First-principles data

We ran LDA+U on OsP4 [C222_1] and found that its volume is 15.3 Å³ per atom. When CdHg3Te4 [P-43m] is calculated with HSE (remark: doubtful: it includes the strain energy of another functional's geometry), the energy of mixing from CdTe and HgTe in the F-43m structure is 6.131 meV/atom. Measurements on TiO2 (I41/amd) find a density of 3.8 g/cm³ (anatase) and a = 3.8, c = 9.5 Å (anatase). When anatase TiO2 [I41/amd] is calculated with rVV10, the density is 3.764 g/cm³, the mean distance to the nearest neighbour is 1.951 Å, the lattice constant a is 3.814 Å, the lattice constant c is 9.689 Å and the mean distance from the Ti site to its 4 nearest neighbours is 1.951 Å. In the lab, H4NF (P63mc) shows a highest zone-centre phonon of 2876 cm⁻¹ (powder, Raman spectroscopy). When H4NF [P6_3mc] is calculated with GGA-PBEsol (remark: without LO-TO splitting), the top optical phonon is 3055 cm⁻¹. We ran MS0 on SrZrNi2 [P4/mmm] and found that its energy of formation is -0.11 eV per atom. When BaMgCuAs2 [I-4m2] is calculated with PET-OMAD-S (machine-learned potential), the elastic constant C44 is 30.92 GPa, the Poisson's ratio (Hill average) is 0.265, the longitudinal speed of sound in a polycrystal is 4.043 km/s, the transverse speed of sound in a polycrystal is 2.286 km/s and the elastic Debye temperature is 269.5 K. We ran rVV10 on CuC2N3 [Cmcm] and found that its lowest optical phonon at the zone centre (negative if imaginary) is 10.35 cm⁻¹. We ran PET-OMat-S (machine-learned potential) on TiFeCuIn [F-43m] (remark: not the ground state) and found that its energy of formation is -0.04 eV per atom. When Cd5HgS4Se2 [P-3m1] is calculated with PET-OMAD-S (machine-learned potential), the volume is 20.7 Å³ per atom. We ran r2SCAN+rVV10 on Sn2SeS3 [C2] (remark: doubtful: it relaxed to a cell whose proportions differ from the given one's by over 8%) and found that its energy of mixing from SnSe2 and SnS2 in the I-42d structure is 2.011 meV/atom. We ran MACE-MPA-0 (machine-learned potential) on Mg2Cu3S4Te [R3m] and found that its energy of formation is -0.47 eV per atom. When BaZn4Ge2Si [P4/mmm] is calculated with GGA-PBEsol, the bulk modulus is 68 GPa.